Computed values

CsICl2 (space group P63/mmc); HSE06+D3; formation energy: -1.20 eV/atom; vs observed: CsICl2 (R-3m): formation enthalpy -511 kJ/mol, or -1.324 eV/atom (powder, reaction calorimetry with aqueous silver nitrate)
Sr6La2Al4O15 (space group Cc); HSE06 hybrid DFT; formation energy: -3.11 eV/atom
Ga5Sc2O10 (space group R-3m); DFT (PBEsol); volume: 11.3 Å³/atom
InCsTe2 (space group I4/mcm); DD-r2SCANH with spin-orbit coupling; excess of the least direct gap over the band gap by DD-r2SCANH: 0.73 eV
Pd15FeO16 (space group Fmmm); r2SCAN+U; volume: 12.5 Å³/atom
ordered HgGeAs0.5P1.5 (space group C2), (20-1) face; r2SCAN meta-GGA; surface energy: 0.55 J/m2
Ag2Li3F4 (space group P-3m1), (01-14) face; r2SCAN meta-GGA; surface energy: 0.65 J/m2
WV6Ta3Ge2 (space group P3m1); DFT (PBEsol); volume: 14.4 Å³/atom
RhNiO3 (space group R-3); r2SCAN meta-GGA; net magnetic moment: 0.20 μB/atom
Zr (space group R-3m); r2SCAN+D4; density: 6.48 g/cm³; energy above competing phases: 54 meV/atom; states at Fermi level: 1.29 per eV per atom; vs observed: Zr (α, P63/mmc): density 6.5 g/cm³
Pd5Cu2In2 (space group P42/mnm); r2SCAN meta-GGA; bulk modulus: 157 GPa
BaTe2O4F2·H2O (space group C2/c); DD-r2SCANH with spin-orbit coupling; excess of the least direct gap over the band gap by DD-r2SCANH: 0.00 eV
Al3Ca3KGe3O14 (space group Cm); r2SCAN meta-GGA; shear modulus: 46 GPa; Young's modulus: 118 GPa
Ti4La2O11 (space group P63); HSE06, on the structure from r2SCAN, of the electrons alone, at long wavelengths; birefringence in HSE06: 0.044; refractive index in HSE06: 2.319
MoMgO4 (space group Pnc2), temperature: 300; Boltzmann equation in PET-MAD, on a structure that the potential relaxed and DFT didn't; mean lattice thermal conductivity at 300 K by the Boltzmann equation in a learned potential: 0.85 W/(m K); lattice thermal conductivity in its best direction at 300 K by the Boltzmann equation in a learned potential: 0.89 W/(m K); lattice thermal conductivity in its worst direction at 300 K by the Boltzmann equation in a learned potential: 0.81 W/(m K); ratio of the best direction's lattice thermal conductivity to the worst's at 300 K by the Boltzmann equation in a learned potential: 1.09; mean lattice thermal conductivity with one isotope of each element at 300 K by the Boltzmann equation in a learned potential: 0.85 W/(m K); mean width of the phonons, as a share of their frequency, at 300 K by the Boltzmann equation in a learned potential: 7.26 %
GaSr7Ba4Sb9 (space group Iba2); r2SCAN+rVV10; formation energy: -1.20 eV/atom
Hf2Ba2Ge3O12 (space group I41/acd); HSE06 hybrid DFT; theoretical band gap: 4.69 eV
SnNaTe2 (space group R-3m); r2SCAN+rVV10; formation energy: -0.58 eV/atom
TiYLuBaO6 (space group Pc); r2SCAN meta-GGA; density: 6.84 g/cm³; energy above competing phases: 80 meV/atom; cohesive energy: 6.78 eV/atom
Be4ZnSe5 (space group R3m); r2SCAN+rVV10; bulk modulus: 78 GPa
PbThMo10Re2Se6S10 (space group P-1), element: Th; r2SCAN, harmonic; lowest optical phonon at Γ (negative if imaginary) by r2SCAN: 23 cm⁻¹; highest phonon at Γ without the LO shift by r2SCAN: 448 cm⁻¹; lowest phonon among the waves that double the cell (negative if imaginary) by r2SCAN: 19 cm⁻¹; most imaginary phonon (negative, or 0 if there is none) by r2SCAN: 0 cm⁻¹; top of the phonon spectrum by r2SCAN: 450 cm⁻¹; mean phonon frequency by r2SCAN: 224 cm⁻¹
Cu2Y2O5 (space group Pmmn), temperature: 300; Boltzmann equation in the hybrid HSE06 (remark: without scattering by spins); mean lattice thermal conductivity at 300 K by the Boltzmann equation in HSE06: 5.85 W/(m K); lattice thermal conductivity in its worst direction at 300 K by the Boltzmann equation in HSE06: 4.58 W/(m K); ratio of the best direction's lattice thermal conductivity to the worst's at 300 K by the Boltzmann equation in HSE06: 1.55
Hf2TcB2 (space group P4/mbm); r2SCAN, from the Fermi surface; mean plasma frequency: 3.97 eV
KAlTaN3 (space group Cc); r2SCAN+rVV10; volume: 14.4 Å³/atom
Cu2Mg5Cd3I18 (space group P321), (10-12) surface; r2SCAN+rVV10 (remark: perhaps lowered by a distortion); surface energy: 0.16 J/m2
SnMgCs2Te4 (space group I-42m), (110) face; r2SCAN+rVV10; ionization energy: 3.34 eV
Pt6CaO8 (space group Pm-3), (111) face; r2SCAN meta-GGA; work function: 5.02 eV
BiS2 (space group C2/m); HSE06 hybrid DFT; theoretical band gap: 1.69 eV; vs observed: optical gap 1.1 eV (at an unstated temperature, by UV-Vis-NIR spectroscopy)
Sr3Mg3Mn2Pt4O18 (space group C2/m), temperature: 300; Boltzmann equation in r2SCAN; mean width of the phonons, as a share of their frequency, in r2SCAN at 300 K: 1.0 %; share of the lattice thermal conductivity that is tunnelling between modes at 300 K by the Boltzmann equation in r2SCAN: 3.32 %
Zn4CuY (space group P-6m2); DFT (PBEsol); shear modulus: 55 GPa; Young's modulus: 139 GPa
CrNiO2 (space group P21/m); r2SCAN meta-GGA; formation energy: -1.71 eV/atom
MoO3 (space group P63/m), temperature: 300; r2SCAN+U; lattice thermal conductivity along c at 300 K by the Boltzmann equation in r2SCAN+U: 9.29 W/(m K)